First-principles data

stibnite antimony trisulfide in #62
functional: DFT-HSE06
remark: of the electrons alone, at long wavelengths
refraction index: 3.00
birefringence magnitude: 0.944
experimental value: refractive index 3.308 (at 1550 nm, crystalline state, ellipsometry), size of the birefringence 0.75 (stibnite, single crystal, at 589 nm, difference of two measured principal indices)

cubic rubidium manganese fluoride
functional: DFT-HSE06
remark: of the electrons alone, at long wavelengths
refraction index: 1.50
birefringence magnitude: 0.000
experimental value: refractive index 1.478 (at 589 nm)

3C-gallium phosphide
functional: HSEsol
remark: of the electrons alone, at long wavelengths
refraction index: 3.00
birefringence magnitude: 0.000
experimental value: refractive index 3.31 (visible)

B1 barium selenide, geometry optimized at the r²SCAN+rVV10 level
functional: r2SCAN+rVV10 with independent particles and r2SCAN+rVV10's gap, at 589 nm
refraction index: 2.46
birefringence magnitude: 0.000
experimental value: refractive index 2.268 (cubic, at 589 nm, 298 K)

zirconium silicate (ZrSiO4) in #141
functional: HSE06+D3
remark: of the electrons alone, at long wavelengths
refraction index: 1.92
birefringence magnitude: 0.0515
experimental value: refractive index 1.923 (zircon, white light), size of the birefringence 0.059 (zircon, high-type zircon)

zabuyelite (lithium carbonate) in #15
functional: HSE06+D3
remark: of the electrons alone, at long wavelengths
refraction index: 1.52
birefringence magnitude: 0.138
experimental value: refractive index 1.43 (monoclinic, at 589 nm, lower of two listed values)

cobalt gallate (CoGa2O4) in #74
functional: PBE+U
remark: of the electrons alone, at long wavelengths
refraction index: 2.16
birefringence magnitude: 0.0271
experimental value: CoGa2O4 (spinel, Fd-3m): refractive index 1.98 (single crystal, at 800 nm, ellipsometry)

NaCl-type lithium hydride
functional: RPBE
remark: of the electrons alone, at long wavelengths
refraction index: 2.04
birefringence magnitude: 0.000
experimental value: refractive index 1.9 (prism indices at 436-589 nm extrapolated to infinite wavelength)

TbFeO3 in Pnma, on the r2SCAN+D3 structure
functional: DFT-HSE06
remark: on the structure from r²SCAN+D3, of the electrons alone, at long wavelengths
refraction index: 2.24
birefringence magnitude: 0.0475

neodymium scandate (NdScO3) in #62
functional: HSE06+D3
remark: of the electrons alone, at long wavelengths
refraction index: 2.06
birefringence magnitude: 0.0481
experimental value: NdScO3 (Pnma): refractive index 2.15 (film, ellipsometry at 400 nm)

CaTe2O5 in #14, at the r2SCAN+D4 geometry
functional: DFT-r2SCAN
remark: of the electrons alone, at long wavelengths
refraction index: 1.90
birefringence magnitude: 0.164

α-cesium chloride
functional: DFT-r2SCAN
remark: of the electrons alone, at long wavelengths
refraction index: 1.64
birefringence magnitude: 0.000
experimental value: refractive index 1.64 (cubic, single crystal, at 589 nm, 298 K)